Simulation summary

Compound & Symmetry & Case & observed & Functional & Volume [Å³/atom] \\
\hline
Ba3SnTi2O9 & P4/mmm & +1.6% uniaxial strain along [001] & - & PET-OMat-S (machine-learned potential) & 13.8 \\
In₂GaN₃ & No. 44 & - & - & PBEsol & 14.0 \\
Sc3Al2N5 & C2/m & - & - & r2SCAN & 10.3 \\
W₃TiSe₅Te₃ & No. 6 & - & - & PBE+D3(BJ) & 21.6 \\
TiSiC₂ & No. 186 & - & - & PBEsol & 11.6 \\
Ti₂MoN₃ & No. 164 & - & - & PET-OMat-S (machine-learned potential) & 9.7 \\
villiaumite (NaF) & - & - & volume 12.44 Å³/atom (303 K, diffraction) & r2SCAN & 12.0 \\
HfZr2TaO8 & P-4m2 & - & - & PET-OMAD-S (machine-learned potential) & 10.8 \\
NiFe & No. 12 & biaxial ε_∥ = +0.75%, (001) plane & unstrained NiFe (P4/mmm): volume 11.49 Å³/atom (diffraction) & PBEsol & 10.9 \\
ordered W₀.₅Mo₀.₅O₃ & No. 103 & -0.75% uniaxial deformation along [001] & - & SevenNet-0 (machine-learned potential) & 14.3 \\
Ge3As4 & P-43m & - & - & revTPSS & 23.2 \\
TaRu₂Ag & No. 225 & external pressure of 10 GPa & - & MACE-MPA-0 (machine-learned potential) & 15.1 \\